compound, space group, case, functional, result, observed
Y3Zn2Al2Ge4As, R3m, -, DFT-r2SCAN, volume 21.6 Å³ per atom, -
Si11As4, P-4m2, -, DFT-r2SCAN, volume 21.0 Å³ per atom, -
Hf1 O5 Y2, Cmcm, -, DFT-r2SCAN, "share of the positive part of the expansion at 300 K that modes with a negative Grüneisen parameter cancel, by r2SCAN 11 %; mean linear thermal expansion at 300 K in the full quasi-harmonic approximation by r2SCAN 4.3 10⁻⁶/K", -
Pd19Pt2Au6O30, C2/m, -, DFT-r2SCAN, formation energy -0.46 eV per atom, -
Mg13 N6 O12 Ti5, C2/m, -, DFT-r2SCAN, net magnetic moment 0.00 μB per atom, -
Be3TeSe2, Cc, "temperature: 300, grain: 20", r2SCAN+rVV10, lattice thermal conductivity along c at 300 K by the Boltzmann equation in r2SCAN 44.27 W/(m K), -
Ag1 Cu2 P7 Sn1, P2_1/m, "temperature: 600, bands: hse06, carriers: electrons, doping: 19", phonons at Γ and the response to a field (r2SCAN), "static permittivity, as AMSET was given it 17.7; polar phonon's effective energy 17 meV", -
C1 Hf2 N3 Zr2, R-3m, -, DFT-r2SCAN, net magnetic moment 0.00 μB per atom, -
Hf1 N2 Zn1, Pna2_1, -, DFT-r2SCAN, bulk modulus 152 GPa, -
Hg2WO4 (mercurous tungstate), P2_1/c, (102) surface plane, DFT-r2SCAN, ionization potential 6.73 eV, -
Ni2GeO4, Fd-3m, temperature: 300, "Boltzmann equation in PET-OMat, on a structure that the potential relaxed and DFT didn't", "mean lattice thermal conductivity at 300 K by the Boltzmann equation in a learned potential 29.67 W/(m K); lattice thermal conductivity in its best direction at 300 K by the Boltzmann equation in a learned potential 29.67 W/(m K); lattice thermal conductivity in its worst direction at 300 K by the Boltzmann equation in a learned potential 29.67 W/(m K); ratio of the best direction's lattice thermal conductivity to the worst's at 300 K by the Boltzmann equation in a learned potential 1.00; mean lattice thermal conductivity with one isotope of each element at 300 K by the Boltzmann equation in a learned potential 30.58 W/(m K); mean width of the phonons, as a share of their frequency, at 300 K by the Boltzmann equation in a learned potential 1.03 %", -
Be5PoTe4, I-4, -, r2SCAN+rVV10, density 5.55 g/cm³; energy above competing phases 2 meV/atom; cohesive energy 3.58 eV/atom, -
Mg1 Zr2, R-3m, -, DFT-r2SCAN, plasma energy in r2SCAN 3.45 eV; resistivity at 300 K of a square wire 8 nm wide in r2SCAN 56.6 μΩ cm; phonon-limited resistivity at 77 K by Ziman's formula in r2SCAN 11.26 μΩ cm; Drude lifetime of the electrons at 300 K in r2SCAN 7.1 fs; rise of the phonon-limited resistivity with temperature at 300 K in r2SCAN 0.348 % per K; ratio of the highest to the lowest resistivity by direction 5.23, -
AlNOF4, Pmmn, -, r2SCAN+rVV10, volume 10.9 Å³ per atom, -
O1 Y3 Zr1, Pm-3m, -, DFT-r2SCAN, formation energy -1.14 eV per atom, -
Sn2GeTa4O13, P1, (010) surface, DFT-PBEsol, surface energy 0.91 J/m², -
Bi1 K1 P2 S6, P2_1, -, DFT-r2SCAN, shear modulus 9 GPa; Young's modulus 23 GPa, -
CdAl2S4 (cadmium thioaluminate), Imma, -, "PBEsol, Reuss's bound at 300 K", Reuss bulk modulus at 300 K by PBEsol 29.2 GPa, "CdAl2S4 (tetragonal, I-4): bulk modulus 44.6 GPa"
TlAlO3, P63/mmc, "temperature: 300, bands: hse06, carriers: electrons, doping: 19", "strained cells' levels (r2SCAN, without spin-orbit coupling)", electrons' deformation potential 5.6 eV, -
langbeinite-type Tl2Mg2(SO4)3, -, -, DFT-HSE06, net magnetic moment 0.00 μB per atom, -
RuB, P-6m2, (11-21) surface, DFT-r2SCAN, work function 4.48 eV, -
scheelite-type lithium scandium tetrafluoride, -, "temperature: 300, mass of: Sc, mass: 88.9", "Boltzmann equation in the hybrid HSE06, with Sc's mass set to 88.9", "mean lattice thermal conductivity at 300 K by the Boltzmann equation in HSE06, with one element's mass changed 3.72 W/(m K); lattice thermal conductivity in its best direction at 300 K by the Boltzmann equation in HSE06, with one element's mass changed 3.72 W/(m K); lattice thermal conductivity in its worst direction at 300 K by the Boltzmann equation in HSE06, with one element's mass changed 3.72 W/(m K); ratio of the best direction's lattice thermal conductivity to the worst's at 300 K by the Boltzmann equation in HSE06, with one element's mass changed 1.00; mean lattice thermal conductivity with one isotope of each element at 300 K by the Boltzmann equation in HSE06, with one element's mass changed 3.73 W/(m K); mean width of the phonons, as a share of their frequency, at 300 K by the Boltzmann equation in HSE06, with one element's mass changed 4.01 %", -
As1 Mo5 Si2, I4/mcm, (110) surface plane, DFT-r2SCAN, work function 4.84 eV, -
Ga3 Ge1 Mg1 N5, C222_1, (510) surface plane, DFT-r2SCAN, surface energy 2.01 J/m², -
Cs6 Cu2 Se1 Si2 Te7, Pm, -, DFT-r2SCAN, formation energy -0.83 eV per atom, -
MgB12 (magnesium dodecaboride), Fm-3m, -, DFT-r2SCAN, density 2.50 g/cm³; cohesive energy 5.86 eV/atom, MgB12 (phase not stated): density 2.44 g/cm³ (pycnometry)
XeF2, I4/mmm, -, r2SCAN+D4, net magnetic moment 0.00 μB per atom, -
As3 Na13 Sc2, P-3m1, spin-orbit: if heavy, "phonons alone in r2SCAN, at 300 K", "phonon-limited resistivity at 300 K in r2SCAN, with any correction for spin-orbit coupling 9.20 μΩ cm; mean free path of electrons at 300 K in r2SCAN, with any correction for spin-orbit coupling 24.0 nm", -
beta-gallium telluride, -, carriers: electrons, "PBEsol, with HSE06's band energies", "acoustic phonons' share of the electrons' resistance, to the nearest 5% 20 %; electrons' density-of-states mass on HSE06's bands 0.60 mₑ; valley factor of the electrons 3.1", -
B3 Be1 Ni4 W4, Pm, -, DFT-r2SCAN, bulk modulus 313 GPa, -
Mg3As2 (magnesium arsenide), I4_1/acd, -, r2SCAN+rVV10, volume 23.5 Å³ per atom, Mg3As2 (Pn-3m): volume 22.70 Å³/atom (diffraction)
NaSn2N2, R-3m, -, r2SCAN+rVV10, shear modulus 57 GPa; Young's modulus 141 GPa, -